DFT results

formula; symmetry; system; experiment; method; remark; result
RhGe; Pnma; -; a = 5.7, b = 3.25, c = 6.48 Å (diffraction, on the paper's own axes), density = 9.7 g/cm³ (orthorhombic); r2SCAN; -; "a 5.660 Å; unit cell dimension b 3.321 Å; c-axis length 6.432 Å; density 9.642 g/cm³; mean NN distance 2.474 Å; shortest Ge–X distance (X in the first shell) 2.474 Å"
monoclinic NiPt2CoSi4; Pm; +1% [001] uniaxial strain; -; PBEsol; -; "a 5.301 Å; unit cell dimension b 3.390 Å; c-axis length 5.890 Å; density 9.727 g/cm³; mean NN distance 2.310 Å; shortest Pt–X distance (X in the first shell) 2.368 Å"
monoclinic ordered In0.25Ga0.25Al0.5N; Pm; +2.25% equibiaxial strain in (010); -; PBEsol; -; "a 5.371 Å; unit cell dimension b 3.175 Å; c-axis length 5.742 Å; density 4.995 g/cm³; mean NN distance 1.948 Å; shortest N–X distance (X in the first shell) 1.888 Å"
rhombohedral Zr4C3N; R-3m; -0.75% equibiaxial strain in (0001); -; PBEsol; -; "a 3.261 Å; c-axis length 32.26 Å; density 6.958 g/cm³; mean NN distance 2.292 Å; shortest C–X distance (X in the first shell) 2.271 Å; longest center-to-vertex distance in the C coordination polyhedron 2.350 Å"
stannite copper cadmium germanium selenide; I-42m; -1.2% equibiaxial strain in (001); "unstrained Cu2CdGeSe4 (I-42m): a = 5.747, c = 11.051 Å (powder X-ray diffraction); unstrained Cu2CdGeSe4 (stannite, I-42m): density = 5.707 g/cm³ (300 K, X-ray)"; r2SCAN; -; "a 5.707 Å; c-axis length 11.26 Å; density 5.685 g/cm³; mean NN distance 2.434 Å; shortest Ge–X distance (X in the first shell) 2.403 Å; longest center-to-vertex distance in the Ge coordination polyhedron 2.403 Å"
CdHgSTe; Pmm2; -0.5% biaxial strain in the (001) plane; -; PBE; -; "a 4.443 Å; unit cell dimension b 4.453 Å; c-axis length 12.58 Å; density 6.306 g/cm³; mean NN distance 2.698 Å; shortest S–X distance (X in the first shell) 2.599 Å"
BiSbAs2O10; P-1; -; -; PBE; -; "a 5.537 Å; unit cell dimension b 5.766 Å; c-axis length 7.399 Å; density 5.120 g/cm³; mean NN distance 1.801 Å; shortest Bi–X distance (X in the first shell) 2.078 Å"
KFeHf2F11; Cm; -; -; PBE+U; -; "a 9.412 Å; unit cell dimension b 7.132 Å; c-axis length 7.733 Å; conventional unit-cell parameter β 115.1 °"
Ge9Si2C5; Pm; -; -; PBEsol; -; "a 7.358 Å; unit cell dimension b 3.044 Å; c-axis length 11.86 Å; density 4.844 g/cm³; mean NN distance 1.975 Å; conventional unit-cell parameter β 96.72 °"
monoclinic FeMgF5; C2/c; -; -; PBE+U; -; "a 8.568 Å; unit cell dimension b 6.181 Å; c-axis length 7.540 Å; conventional unit-cell parameter β 116.7 °"
orthorhombic SnSi2O6; C222; +0.8% equibiaxial strain in (001); -; PBEsol; -; "a 5.258 Å; unit cell dimension b 9.630 Å; c-axis length 5.810 Å; density 3.057 g/cm³; mean NN distance 1.656 Å; shortest Sn–X distance (X in the first shell) 1.929 Å"
monoclinic Ru2NbZrSi2; Pm; at a pressure of 6 GPa; -; r2SCAN; -; "a 6.503 Å; unit cell dimension b 3.717 Å; c-axis length 11.10 Å; density 8.218 g/cm³; mean NN distance 2.518 Å; shortest Nb–X distance (X in the first shell) 2.640 Å"
tetragonal CdPbH4; P4/mmm; at a pressure of 2 GPa; -; PBE; -; "a 3.722 Å; c-axis length 5.323 Å; density 7.288 g/cm³; mean NN distance 2.253 Å; shortest H–X distance (X in the first shell) 2.235 Å; longest center-to-vertex distance in the H coordination polyhedron 2.847 Å"
trigonal ordered In0.25Sc0.25Al0.5N; P3m1; at a pressure of 9 GPa; -; PBE; -; "a 3.275 Å; c-axis length 10.56 Å; density 4.566 g/cm³; mean NN distance 1.942 Å; shortest In–X distance (X in the first shell) 2.071 Å; longest center-to-vertex distance in the In coordination polyhedron 2.152 Å"
Co7Pd3; P3m1; -; -; PBE; -; "a 2.623 Å; c-axis length 20.84 Å; density 9.784 g/cm³; mean NN distance 2.510 Å"
WMoAl10; P312; -1% uniaxial strain along [11-20]; -; PBE; -; "a 4.911 Å; c-axis length 8.901 Å; density 4.939 g/cm³; mean NN distance 2.753 Å; shortest Mo–X distance (X in the first shell) 2.748 Å; longest center-to-vertex distance in the Mo coordination polyhedron 2.847 Å"
monoclinic AlSbP2Br2; P2/m; at a pressure of 4 GPa; -; PBEsol; -; "a 4.510 Å; unit cell dimension b 3.811 Å; c-axis length 7.573 Å; density 4.775 g/cm³; mean NN distance 2.434 Å; shortest P–X distance (X in the first shell) 2.115 Å"
hexagonal Ga9Co2Gd; P6/mmm; -; -; PBE+U; -; "a 7.952 Å; c-axis length 3.759 Å"
tetragonal ordered In0.125Al0.875N; P4/mmm; +2% equibiaxial strain in (001); -; PBEsol; -; "a 3.000 Å; c-axis length 16.32 Å; density 4.700 g/cm³; mean NN distance 1.980 Å; shortest In–X distance (X in the first shell) 2.121 Å; longest center-to-vertex distance in the In coordination polyhedron 2.287 Å"
AuFeOSe; Cmme; -; -; PBE; -; "a 5.575 Å; unit cell dimension b 5.588 Å; c-axis length 8.695 Å; density 8.527 g/cm³; mean NN distance 2.392 Å"
CdMnPI; Cm; -2% biaxial strain in the (001) plane; -; PBEsol; doubtful; "a 6.490 Å; c-axis length 7.952 Å; mean NN distance 2.497 Å; shortest P–X distance (X in the first shell) 2.333 Å; longest center-to-vertex distance in the P coordination polyhedron 2.655 Å; lattice strain Δd/d0 of the (001) planes 1.664 %"
Pb2TiSnO6; P4/mmm; at 10 GPa; -; PBEsol; -; "a 3.941 Å; c-axis length 7.839 Å; density 9.232 g/cm³; mean NN distance 2.098 Å; shortest Pb–X distance (X in the first shell) 2.729 Å; longest center-to-vertex distance in the Pb coordination polyhedron 2.831 Å"
YPtIn; P-62m; -; a = 7.583 Å; r2SCAN; -; "a 7.644 Å; c-axis length 3.861 Å; density 10.17 g/cm³; mean NN distance 2.875 Å"
brookite TiO2; Pbca; -; a = 5.145, b = 9.184, c = 5.447 Å (diffraction, on the paper's own axes), density = 4.17 g/cm³ (brookite, theoretical density); PBEsol; -; "a 5.120 Å; unit cell dimension b 9.173 Å; c-axis length 5.444 Å; density 4.149 g/cm³; mean NN distance 1.875 Å; shortest O–X distance (X in the first shell) 1.856 Å"